Calculated properties

Ba3In2O6 (I4/mmm)
functional: GGA-PBEsol
formation energy per atom: -2.27 eV per atom

Ge₂SnTe₄ (C2/m, no. 12)
functional: r2SCAN meta-GGA
cell parameter a: 15.96 Å
b-axis lattice constant: 4.107 Å
unit-cell edge length c: 7.249 Å
mass density: 6.043 g/cm^3
nearest-neighbor distance averaged over all atoms: 2.907 Å
conventional unit-cell parameter β: 116.4 deg

Nb₃MoAl₂C₂ (P3m1, no. 156)
functional: r2SCAN meta-GGA
bulk modulus: 188 GPa

BeZnSnGeP4 (C2)
functional: HSE06 hybrid DFT
volume: 19.9 A^3/atom

PbHg₂Te₃ (P3̄m1, no. 164), external pressure of 2 GPa
functional: TM
volume: 28.2 A^3/atom

TiMoPd₄ (C2/m, no. 12)
functional: GGA-PBEsol
⟨d_NN⟩ (Mo site, 12-fold coordination): 2.738 Å

Co₃PdNi₄ (C2/m, no. 12), external pressure of 2.5 GPa
functional: PET-OMat-S (machine-learned potential)
volume: 11.3 A^3/atom

WAlSe4 (C2/m)
functional: PET-MAD-S 1.6 (machine-learned potential)
bulk modulus: 60 GPa

C₁₁H₁₅CuCl₂N₂O₂ (P1, no. 1)
functional: mTASK
remark: doubtful
average electron effective mass: 8.89 m_e

BiGa₂AlN₄ (I4̄, no. 82)
functional: GGA-PBEsol
remark: doubtful
static relative permittivity: 15.0

Co₆CuAu (P2/m, no. 10)
functional: EAM (force field)
polycrystalline shear modulus in the Voigt-Reuss-Hill approximation: 52.11 GPa
E_VRH: 141.2 GPa
ν_VRH: 0.354
longitudinal acoustic velocity (polycrystalline average): 4.670 km/s
polycrystalline transverse sound velocity: 2.218 km/s
Θ_D (elastic): 324.2 K

SrMg₂Ni (Cmcm, no. 63)
functional: PET-OMat-S (machine-learned potential)
bulk modulus: 34 GPa

NiAuCuIn (F4̄3m, no. 216)
functional: LDA (VWN)
density of states N(E) averaged over approximately E_F ± 0.4 eV: 0.440 states/eV per atom

C₂₀H₁₂N₄S₄ (C2/c, no. 15)
functional: rVV10
remark: doubtful: the cell isn't fully relaxed
volume: 10.9 A^3/atom
measured: volume = 11.37 Å³/atom (293 K, diffraction)

Ti₃Mo₅ (P4/mmm, no. 123), under biaxial strain of -1.2% in the (110) plane
functional: HSE03
density of states N(E) averaged over approximately E_F ± 0.2 eV: 0.942 states/eV per atom
elastic strain energy: 2.783 meV per atom
average in-plane stress (tensile positive): -2.842 GPa

Ta₂CrRu (Fm3̄m, no. 225)
functional: RPA@PBEsol
remark: doubtful: it includes the strain energy of another functional's geometry
formation energy per atom: -0.30 eV per atom

α-cristobalite GeO2 (P41212), +0.8% biaxial strain in the (100) plane
functional: GGA-PBEsol
calculated VBM–CBM gap: 3.38 eV
measured: unstrained GeO2 (rutile, P42/mnm): optical gap = 5.35 eV (direct-allowed transition)

CoNiInSb (Pmma, no. 51)
functional: DFT-LDA
remark: doubtful
lowest optical-branch frequency at the BZ center (negative for an imaginary mode): 63.37 1/cm

C₁₀H₂₀MgO₁₂ (P1̄, no. 2), external pressure of 1 GPa
functional: rVV10
volume: 8.2 A^3/atom
measured: C10H20MgO12 (P-1) at ambient pressure: volume = 8.84 Å³/atom (296 K, diffraction)

Sn₃CGe₂ (P4̄m2, no. 115)
functional: GGA-PBEsol
density of states N(E) averaged over approximately E_F ± 0.4 eV: 0.169 states/eV per atom

Y3FeInS7 (P63)
functional: PET-OMat-S (machine-learned potential)
bulk modulus: 63 GPa

hexagonal cadmium telluride
functional: HSE06 hybrid DFT
average electron effective mass: 0.10 m_e
measured: CdTe (F-43m): electron mass = 0.095 m_e

C₄H₂₀Cl₆Ir₂O₆ (P1̄, no. 2)
functional: r²SCAN+D3(BJ)
volume: 10.9 A^3/atom

Co4Al3Ni (Immm)
functional: GGA-PBEsol
formation energy per atom: -0.40 eV per atom